Computed values

| Formula | Symmetry | System | Method | Remark | Result | observed |
|---|---|---|---|---|---|---|
| ordered Hf$_{0.5}$Zr$_{0.5}$Fe$_{2}$ | F$\bar{4}$3m, no. 216 | - | optB88-vdW | doubtful: it includes the strain energy of another functional's geometry | ΔE$_{f}$ -0.31 eV atom⁻¹ | - |
| ordered GaSbTe$_{2.5}$Se$_{0.5}$ | P1, no. 1 | - | PET-OMat-S (machine-learned potential) | - | ΔE$_{f}$ -0.21 eV atom⁻¹ | - |
| Cd$_{3}$BeS$_{2}$Te$_{2}$ | Pmm2, no. 25 | - | DFT-PBEsol | - | mass density 5.292 g cm⁻³; average distance from each atom to its closest neighbor 2.517 angstrom; a-axis lattice constant 4.122 angstrom; cell parameter along the b axis 4.204 angstrom; lattice parameter c 12.05 angstrom; average Be-site bond length (4 nearest neighbors) 2.370 angstrom | - |
| CV2 | Pbcn | at 5 GPa | DFT-HSE06 | - | computed energy gap 0.00 eV | VC0.5 (alloy, orthorhombic, Pbcn) at ambient pressure: band gap 0 eV (a metal, no gap) |
| Hf$_{2}$NbGa | Cmcm, no. 63 | in the Hf$_{2}$NbAl lattice | DFT-HSE06 | - | electronic density of states near the Fermi level (within about 0.2 eV) 0.623 states/eV per atom | - |
| BaCdIn | C2/m | - | DFT-PBEsol | - | atomic volume 30.7 Å3/atom | - |
| Ti$_{8}$PdAuZn$_{2}$ | I4/mmm, no. 139 | - | DFT-PBEsol | - | computed energy gap 0.00 eV | - |
| MgGa$_{6}$Al | P4/mmm, no. 123 | - | DFT-HSE06 | - | computed energy gap 0.00 eV | - |
| Mg4ZnSeTe4 | Cm | - | DFT-HSE06 | - | computed energy gap 2.94 eV | - |
| chalcopyrite-type CuPN$_{2}$ | - | uniaxially strained by -1.6% along [001] | DFT-PBEsol | - | harmonic average of the effective mass of holes over crystal directions 1.783 m₀; median photon energy of the optical transitions 7.358 eV; elastic strain energy 1.660 meV/atom; applied uniaxial stress (σ > 0 for tension) -3.369 GPa | - |
| ordered Sn$_{1.5}$SiGe$_{0.5}$N$_{4}$ | Cm, no. 8 | at 2.5 GPa | DFT-PBEsol | - | computed direct gap E$_{g}$,dir 1.197 eV | - |
| La$_{4}$Y$_{2}$Ge$_{3}$Se$_{3}$ | Cm, no. 8 | - | DFT-r2SCAN | - | atomic volume 28.5 Å3/atom | - |
| NaSrSb | P63/mmc | +1% uniaxial strain along [1-100] | rSCAN | - | elastic strain energy 0.074 meV/atom; applied uniaxial stress (σ > 0 for tension) 0.086 GPa | - |
| Ti$_{3}$TaCo$_{4}$Si$_{4}$ | Pmm2, no. 25 | in the Ti$_{3}$TaCo$_{4}$Al$_{4}$ lattice | DFT-r2SCAN | - | electronic density of states near the Fermi level (within about 0.4 eV) 0.660 states/eV per atom; spin polarization near the Fermi level -19.31 %; largest on-site spin moment 1.647 μB | - |
| C$_{20}$H$_{8}$N$_{2}$S$_{4}$ | P2$_{1}$, no. 4 | at 6 GPa | rVV10 | - | atomic volume 9.7 Å3/atom | C20H8N2S4 (P21) at ambient pressure: volume 12.16 Å³/atom (298 K, diffraction) |
| rhombohedral Ba$_{2}$BiSbO$_{6}$ | - | (0001) biaxial strain, ε = +1% | DFT-PBEsol | - | median photon energy of the optical transitions 6.553 eV; elastic strain energy 1.935 meV/atom; mean in-plane stress (negative in compression) 2.184 GPa | - |
| YRh2B2C | I4/mmm | at 20 GPa | optB88-vdW | - | atomic volume 11.5 Å3/atom | - |
| Mn3Si4 | I4/mmm | spins alternating (100) planes | MS-B86bl | - | electronic density of states near the Fermi level (within about 0.4 eV) 0.467 states/eV per atom | - |
| ordered Sn$_{0.5}$Si$_{6.5}$Pb | P$\bar{4}$2m, no. 111 | (001) biaxial strain, ε = +1.2% | M06-SX | - | computed direct gap E$_{g}$,dir 0.205 eV | - |
| Pt$_{2}$Rh$_{3}$Al$_{5}$ | P4/mmm, no. 123 | - | DFT-PBEsol | - | ΔE$_{f}$ -1.02 eV atom⁻¹ | - |
| MgZnO2 | I-42d | - | rigid-ion Morse (force field) | - | atomic volume 11.9 Å3/atom | - |
| NaFeAlH$_{6}$ | P312, no. 149 | (0001) biaxial strain, ε = +1.5% | DFT-PBEsol | - | computed energy gap 1.17 eV | - |
| Na2NiS2 | Ibam | - | DFT-r2SCAN | not the ground state; doubtful; without LO-TO splitting | highest-frequency Γ mode without LO–TO splitting 319 cm^-1 | - |
| CsMnBr$_{3}$ (cesium manganese bromide) | P6$_{3}$/mmc, no. 194 | (0001) biaxial strain, ε = -1% | PBEsol+DMFT | not the ground state | long-time d-shell moment in the paramagnet (maximum over sites) 4.845 μB; max. d-shell μ$_{inst}$ 4.861 μB | - |